Computed values

| compound | symmetry | system | experimental value | functional | remark | result |
|---|---|---|---|---|---|---|
| ScBi3S6 | R-3, rhombohedral | substitutional P impurity at the S site (site 2 of 2), 1 in every 24 substituted | - | r²SCAN | - | calculated widest gap near the Fermi level 1.218 eV; calculated gap between filled and empty levels 0.533 eV |
| geikielite (MgTiO3) | R-3, rhombohedral | - | band gap 3.7 eV (298 K) | LDA | - | calculated widest gap near the Fermi level 3.529 eV; calculated gap between filled and empty levels 3.529 eV |
| gahnite (ZnAl2O4) | - | substitutional P impurity at the Zn site, 1 in every 8 substituted | - | GGA-PBEsol | doubtful | calculated widest gap near the Fermi level 1.045 eV |
| CdZn2Te3 | C2221, orthorhombic | neutral antisite Cd on the Zn sublattice (site 1 of 2), 24 atoms per supercell | - | HSE | - | calculated widest gap near the Fermi level 1.926 eV; calculated gap between filled and empty levels 1.926 eV |
| Cd2ZnS3 | Cm, monoclinic | substitutional As impurity at the S site (site 5 of 6), 1 in every 18 substituted | - | GGA-PBEsol | - | calculated widest gap near the Fermi level 1.023 eV; calculated gap between filled and empty levels 0.000 eV |
| Ca2Ta2O7 | Fd-3m, cubic | substitutional Sb impurity at the Ca site, 1 in every 8 substituted | - | HSE | - | calculated widest gap near the Fermi level 2.422 eV; calculated gap between filled and empty levels 0.044 eV; net spin moment of the cell 1 μB; largest spin moment on one atom 0.183 μB |
| Nb2WMo2S10 | - | substitutional Re impurity at the Mo site (site 2 of 2) in a sheet, 1 in every 4 substituted | - | HSE | - | calculated widest gap near the Fermi level 1.369 eV; calculated gap between filled and empty levels 0.000 eV |
| ordered Cs0.75Rb0.25Br | I4/mmm, tetragonal | substitutional Na impurity at the Rb site, 1 in every 5 substituted | - | HSE | - | calculated widest gap near the Fermi level 5.266 eV; calculated gap between filled and empty levels 5.266 eV |
| CuHgSeBr | Pmma, orthorhombic | substitutional In impurity at the Hg site (site 2 of 2), 1 in every 8 substituted | - | vdW-DF3-opt1 | - | calculated widest gap near the Fermi level 0.308 eV; calculated gap between filled and empty levels 0.000 eV |
| ilmenite-type ZnTiO3 | R-3, rhombohedral | - | band gap 3.06 eV | GGA-PBEsol | - | calculated widest gap near the Fermi level 3.027 eV; calculated gap between filled and empty levels 3.027 eV |
| MgSb2P2O10 | P1, triclinic | substitutional Ge impurity at the P site (site 1 of 2), 1 in every 6 substituted | - | HSE | - | calculated widest gap near the Fermi level 1.537 eV; calculated gap between filled and empty levels 1.125 eV; net spin moment of the cell 1 μB |
| ordered Ba2AsCl0.5I0.5 | P2/m, monoclinic | substitutional Br impurity at the Cl site, 1 in every 4 substituted | - | evGW0@r2SCAN | - | calculated widest gap near the Fermi level 2.053 eV; calculated gap between filled and empty levels 2.053 eV |
| Cu2CdGeTe4 | I-42m | Mn substituting for Cd, 1 in 5 | - | HSE06+SOC | - | calculated widest gap near the Fermi level 0.594 eV; calculated gap between filled and empty levels 0.594 eV; net spin moment of the cell 4.996 μB; largest spin moment on one atom 4.476 μB; largest orbital moment on one atom, in size 0.018 μB |
| Cu2InAlS4 | I-42m | - | - | HSE | - | calculated widest gap near the Fermi level 1.804 eV; calculated gap between filled and empty levels 1.804 eV |
| wolframite NiWO4 | - | - | band gap 3.0 eV (monoclinic wolframite, powder, 300 K, optical absorption) | r2SCAN+rVV10 | not the ground state | calculated widest gap near the Fermi level 1.672 eV; calculated gap between filled and empty levels 1.672 eV |
| KCuHfS3 | Cmcm, orthorhombic | substitutional Sb impurity at the Hf site, 1 in every 6 substituted | KCuHfS3 (Cmcm): optical gap 1.7 eV (roughly, at an unstated temperature, by diffuse reflectance, on a powder) | r2SCAN+D3(BJ)-ATM | - | calculated widest gap near the Fermi level 1.131 eV; calculated gap between filled and empty levels 0.000 eV |
| double perovskite Sr2AlTaO6 | Fm-3m | Pd substituting for Al, 1 in 4 | - | GGA-PBEsol | - | calculated widest gap near the Fermi level 1.355 eV; calculated gap between filled and empty levels 0.000 eV |
| PbFCl-type CaHCl | - | substitutional Se impurity at the Cl site, 1 in every 16 substituted | - | HSE | - | calculated widest gap near the Fermi level 3.140 eV; calculated gap between filled and empty levels 1.641 eV; net spin moment of the cell 1 μB; largest spin moment on one atom 0.622 μB |
| Pb4Sn3S7 | R3m, rhombohedral | - | - | HSE | - | calculated widest gap near the Fermi level 0.493 eV; calculated gap between filled and empty levels 0.493 eV |
| Cs4RhO4 | I4/m | - | - | r²SCAN | not the ground state | calculated widest gap near the Fermi level 0.989 eV; calculated gap between filled and empty levels 0.989 eV |
| GaAl5As2Sb4 | P3m1, trigonal | substitutional Si impurity at the Ga site, 1 in every 4 substituted | - | GGA-PBEsol | - | calculated widest gap near the Fermi level 0.207 eV; calculated gap between filled and empty levels 0.000 eV |
| Tl2PtCl5Br | I4mm | - | - | GGA-PBEsol | - | calculated widest gap near the Fermi level 1.320 eV; calculated gap between filled and empty levels 1.320 eV |
| K2S2O5 | P21/m, monoclinic | substitutional H impurity at the O site (site 1 of 3), 1 in every 20 substituted | - | GGA-PBEsol | doubtful | calculated widest gap near the Fermi level 1.444 eV |
| GaAl3N4 | P-4m2 | Zn substituting for Al (site 2 of 2), 1 in 24 | GaAl3N4 (alloy, P63mc): band gap 5.2 eV (film, doped, 295 K, photoluminescence) | HSE | - | calculated widest gap near the Fermi level 3.815 eV; calculated gap between filled and empty levels 0.199 eV; net spin moment of the cell 1 μB; largest spin moment on one atom 0.163 μB |
| ordered Hf0.75Zr0.25O2 | Pm, monoclinic | - | - | DD-RSH-CAM | - | calculated widest gap near the Fermi level 5.707 eV; calculated gap between filled and empty levels 5.707 eV |
| Ba2ThCu2S5 | C2/m, monoclinic | neutral vacancy on the S sublattice (site 3 of 3), 30 atoms per supercell | undoped Ba2ThCu2S5 (C2/m): band gap 1.86 eV (single crystal, single-crystal optical measurement) | r²SCAN | - | calculated widest gap near the Fermi level 0.870 eV; calculated gap between filled and empty levels 0.870 eV |
| ordered Mg0.2Cd0.8S | Cm, monoclinic | substitutional P impurity at the S site (site 2 of 5), 1 in every 15 substituted | - | DD-r2SCANH | doubtful | calculated widest gap near the Fermi level 1.708 eV; net spin moment of the cell 1 μB |
| ordered Mg0.5Hg0.5S | I-42d, tetragonal | - | - | r²SCAN | - | calculated widest gap near the Fermi level 1.697 eV; calculated gap between filled and empty levels 1.697 eV |
| CsBC4N4 | C2/c, monoclinic | substitutional Cd impurity at the B site, 1 in every 4 substituted | - | AM05 | - | calculated widest gap near the Fermi level 4.981 eV; calculated gap between filled and empty levels 0.292 eV |
| ZrSn3S7Se | Pm | neutral S vacancy (site 6 of 7), 36-atom cell | - | HSE06+D3(BJ) | - | calculated widest gap near the Fermi level 1.129 eV; calculated gap between filled and empty levels 1.129 eV |
| stannite Cu2ZnGeS4 | I-42m, tetragonal | - | band gap 2.25 eV (stannite, 300 K, direct) | DD-RSH-CAM | - | calculated widest gap near the Fermi level 2.107 eV; calculated gap between filled and empty levels 2.107 eV |
| CaMnF6 | R-3, rhombohedral | neutral Mn self-interstitial, 32 atoms per supercell | - | HSE | doubtful | calculated widest gap near the Fermi level 2.265 eV |